According to PBEsol, tetragonal ordered GaP₀.₄As₀.₄Sb₀.₂ [I-4m2, No. 119] has a mean electron effective mass of 0.05 electron masses.

At the r²SCAN+D3(BJ) level, MgOCl [C2/m] (remark: without LO-TO splitting) shows a highest zone-center phonon frequency of 959 cm⁻¹.

At the MACE-MPA-0+D3(BJ) (machine-learned potential) level, monoclinic LuYTa₂O₈ [P2, No. 3] shows a volume of 12 Å³ per atom.

According to r²SCAN, rhombohedral ordered Ga₀.₅Al₀.₅BN₂ [R3m, No. 160] has a volume of 8 Å³ per atom.

When CrSi2 (P6222) is measured, the highest zone-centre phonon is 456 cm⁻¹ (the highest Raman-active mode, at 295 K, by Raman spectroscopy, on a single crystal). At the PBEsol level, CrSi2 [Fddd] (+2% biaxial strain in the (001) plane) (remark: without LO-TO splitting) shows a highest zone-center phonon frequency of 505 cm⁻¹.

According to r²SCAN, rhombohedral SrSnF₆ [R-3m, No. 166] has a volume of 14 Å³ per atom.

According to r²SCAN+SOC, tetragonal LaYSb [P4/nmm, No. 129] has a volume of 31 Å³ per atom.

As measured, CdGa2O4 (cubic) has a formation enthalpy of -1355.6 kJ/mol, or -2.0071 eV/atom (298 K). At the RPA@r²SCAN level, CdGa2O4 [P-42m] shows a formation energy of -1.8 eV per atom.

At the r²SCAN level, monoclinic Ga₂AlSbTe₃ [Cm, No. 8] shows a hole mass (harmonic mean over directions) of 0.593 m_e.

According to r²SCAN, hexagonal molybdenum dinitride [P-6m2, No. 187] (at 8 GPa) has a volume of 9 Å³ per atom.

According to SOGGA, C40 vanadium disilicide [P6₂22, No. 180] (+2.25% shear strain between [11-20] and [1-100]) has a density of states within about 0.2 eV of the Fermi level of 0.587 states/eV per atom, an energy relative to the unstrained cell of 3.445 meV/atom and a shear stress of 3.952 GPa.

According to r²SCAN, kesterite-type Cu₂ZnGeTe₄ (remark: without LO-TO splitting) has a highest zone-center phonon frequency of 214 cm⁻¹.

According to PET-OMAD-S+D3(BJ) (machine-learned potential), hexagonal LaTeCl [P6₃mc, No. 186] has a lowest optical phonon at the zone centre (negative if imaginary) of 59.06 cm⁻¹, a mean lattice thermal conductivity at 300 K of 1.951 W/(m K), a lattice thermal conductivity across the c axis at 300 K of 2.012 W/(m K), a lattice thermal conductivity along the c axis at 300 K of 1.828 W/(m K) and a mean lattice thermal conductivity at 300 K with a single isotope of each element of 1.968 W/(m K).

According to LDA, orthorhombic CuCOBr [Pmn2₁, No. 31] has a calculated band gap of 2.1 eV.

At the r²SCAN level, trigonal LaGa₃Al₂ [P-3m1, No. 164] shows a resistivity at 300 K of 18 μΩ cm.

At the ωB97X level, tetragonal ordered Cs₀.₂₅K₀.₂₅Rb₀.₅NaTe [I4mm, No. 107] shows a calculated band gap of 6.8 eV.